Task: estimate the DFT-r2SCAN result for orthorhombic NaLuMn2O6 in Pmn21.
Answer: maximum site-projected spin moment 2.880 μB

Q: What does WC give for rhombohedral chromium(III) bromide (-1.5% axial strain in the [1-100] direction)?
A: The maximum site-projected spin moment is 3.083 μB.
Measurements on unstrained CrBr3 (rhombohedral layered, R-3) find an ordered moment of 2.74 μB (for Cr, 6 K, neutron powder diffraction).